HSE06+D3 predicts that trigonal La<sub>2</sub>H<sub>2</sub>ClI<sub>3</sub> (P3m1, #156) has a volume per atom of 28.6 Å^3/atom.
DFT (LDA) predicts that tetragonal Co<sub>2</sub>LaB<sub>2</sub> (I4/mmm, #139) ((001) biaxial strain, ε = -1%) has a DOS near E<sub>F</sub> (about ±0.2 eV) of 0.438 states/eV per atom, an energy relative to the unstrained structure of 2.807 meV atom⁻¹ and an average in-plane stress (tensile positive) of -3.542 GPa.
DFT-HSE06 gives monoclinic SnIn<sub>2</sub>Cu<sub>6</sub>Rh<sub>3</sub> (C2/m, #12) a DOS near E<sub>F</sub> (about ±0.4 eV) of 0.246 states/eV per atom and an excess enthalpy over a mechanical mixture of P4/mmm RhCu<sub>2</sub>In and P4/mmm RhCu<sub>2</sub>Sn of -9.070 meV atom⁻¹.
DFT-r2SCAN predicts that antifluorite Mg<sub>2</sub>Si has a volume per atom of 21.2 Å^3/atom. When it is measured, the volume is 21.34 Å³/atom (diffraction).
HSE06+D3(BJ) predicts that trigonal Sn<sub>3</sub>HfS<sub>3</sub>Se<sub>5</sub> (P3m1, #156) (ε_[11-20] = +1%, uniaxial) has a theoretical band gap of 1.07 eV.
MACE-MPA-0 (machine-learned potential) predicts that orthorhombic ZnHg<sub>2</sub>SSe<sub>2</sub> (Imm2, #44) has a bulk elastic modulus of 45 GPa.
DFT-HSE06 predicts that cubic AlNiP (F-43m, #216) (remark: doubtful: it includes the strain energy of another functional's geometry) has a formation enthalpy of -0.61 eV atom⁻¹.
DFT-r2SCAN predicts that monoclinic CdSbP (C2, #5) (remark: without LO-TO splitting) has a highest Γ-point phonon frequency of 419 cm⁻¹.
DFT (LDA) gives orthorhombic SnSiO<sub>4</sub> (Cmmm, #65) ((001) biaxial strain, ε = -4.5%) an energy relative to the unstrained structure of 59.22 meV atom⁻¹ and an average in-plane stress (tensile positive) of -22.62 GPa.
DFT-PBEsol predicts that tetragonal NiTiLaAs<sub>2</sub> (I-4m2, #119) (remark: without LO-TO splitting) has a highest Γ-point phonon frequency of 319 cm⁻¹.
DFT-r2SCAN gives monoclinic TaLi<sub>3</sub>O<sub>4</sub> (C2/m, #12) ((001) biaxial strain, ε = -3%) an orientation-averaged phonon thermal conductivity at 300 K of 10.34 W m⁻¹ K⁻¹ and a lattice thermal conductivity (κ<sub>xx</sub> + κ<sub>yy</sub> + κ<sub>zz</sub>)/3 at 300 K with one isotope per element of 10.39 W m⁻¹ K⁻¹.
DFT-r2SCAN gives MoGe (Cmcm) a volume per atom of 15.4 Å^3/atom.
rVV10 predicts that monoclinic SnGe<sub>3</sub>S<sub>2</sub>Se<sub>6</sub> (Pm, #6) has a formation enthalpy of -0.16 eV atom⁻¹.
r2SCAN+D3(BJ) predicts that tetragonal AgAcOSe (P4/nmm, #129) has an ε(0) of 18.2.
r2SCAN+D3(BJ) gives tetragonal FeS (P4/nmm, #129) a lattice parameter a of 3.552 Å, a lattice parameter c of 4.989 Å, a crystal density of 4.638 g/cm3, a mean nearest-neighbour (NN) spacing of 2.144 Å and an average distance d<sub>avg</sub> from Fe to the 4 nearest atoms of 2.144 Å. Experimentally, FeS (P4/nmm) has a = 3.675, c = 5.03 Å (mackinawite, sulfur-deficient FeS1-x, x 0.04-0.07) and a density of 4.3 g/cm³ (mackinawite, natural mineral, minor Ni, calculated from X-ray cell).
DFT-r2SCAN predicts that C54 TiSi<sub>2</sub> (Fddd, #70) (-3.6% biaxial strain in (001), no Poisson relaxation) (remark: without LO-TO splitting) has a highest Γ-point phonon frequency of 467 cm⁻¹.
DD-RSH-CAM predicts that MgZnSe2 (P-4m2) has a theoretical lowest direct bandgap of 3.430 eV.
DFT-HSE06 gives Hg2SeS (C2/m) a theoretical band gap of 0.76 eV.
DFT-PBEsol predicts that orthorhombic Cd<sub>2</sub>Hg<sub>2</sub>BeS<sub>5</sub> (Imm2, #44) has a speed of sound (shear waves, polycrystal) of 1.879 km/s and an elastic Debye temperature θ<sub>D</sub> of 223.1 K.
DFT-HSE06 predicts that Rh3ZnGa2 (P4/mmm) has a DOS near E<sub>F</sub> (about ±0.4 eV) of 0.176 states/eV per atom.
r2SCAN+SOC gives triclinic LuO<sub>2</sub> (P-1, #2) (using the LaO<sub>2</sub> cell parameters) (remark: doubtful: a control may not isolate what it is meant to, or may not be quite as described) a DOS near E<sub>F</sub> (about ±0.2 eV) of 0.337 states/eV per atom.
DFT (LDA) gives In6Al2Sb5As3 (Cm) (remark: doubtful: it includes the strain energy of another functional's geometry) a formation enthalpy of -0.14 eV atom⁻¹.
DFT-PBEsol predicts that tetragonal GaRh<sub>2</sub>CaSi (I4mm, #107) has an elastic stiffness coefficient c<sub>33</sub> of 166.3 GPa, an elastic stiffness coefficient c<sub>44</sub> of 54.85 GPa, a Poisson's ratio (Hill) of 0.288, a polycrystalline longitudinal sound velocity of 5.373 km/s, a speed of sound (shear waves, polycrystal) of 2.934 km/s and an elastic Debye temperature θ<sub>D</sub> of 378.4 K.
PET-OMat-S (machine-learned potential) predicts that rhombohedral NbK<sub>3</sub>SeTe<sub>3</sub> (R3m, #160) has a formation enthalpy of -0.88 eV atom⁻¹.
DFT-r2SCAN gives monoclinic Ge<sub>4</sub>Sn<sub>2</sub>SiC (Pm, #6) an average Si nearest-neighbor distance of 2.195 Å and an average Sn nearest-neighbor distance of 2.434 Å.
MN12-L gives orthorhombic MgGeAsP (I2<sub>1</sub>2<sub>1</sub>2<sub>1</sub>, #24) a theoretical band gap of 1.51 eV.
HSEsol predicts that cubic AuLaNaSb (F-43m, #216) has a theoretical lowest direct bandgap of 0.612 eV.
r2SCAN50 predicts that tetragonal TaAs (I4<sub>1</sub>md, #109) (applied [001]–[110] shear of +3%) has an energy relative to the unstrained structure of -3.824 meV atom⁻¹ and a shear stress of 2.374 GPa.
GW (G₀W₀@r2SCAN) predicts that monoclinic Ag<sub>4</sub>KCsRb<sub>2</sub>S<sub>4</sub> (C2/m, #12) ((100) biaxial strain, ε = +1%) has a theoretical band gap of 1.29 eV.
PET-MAD-S 1.6 (machine-learned potential) predicts that trigonal Zn<sub>3</sub>BeS<sub>3</sub>Te (P3m1, #156) has a volume per atom of 20.4 Å^3/atom.
PET-OMAD-S (machine-learned potential) predicts that tetragonal CuPt<sub>2</sub>Hf (I4/mmm, #139) has a volume per atom of 15.2 Å^3/atom.
SG4 predicts that monoclinic Sn<sub>3</sub>Ge<sub>3</sub>S<sub>2</sub>Se<sub>2</sub>Te<sub>2</sub> (Cm, #8) has a volume per atom of 24.4 Å^3/atom.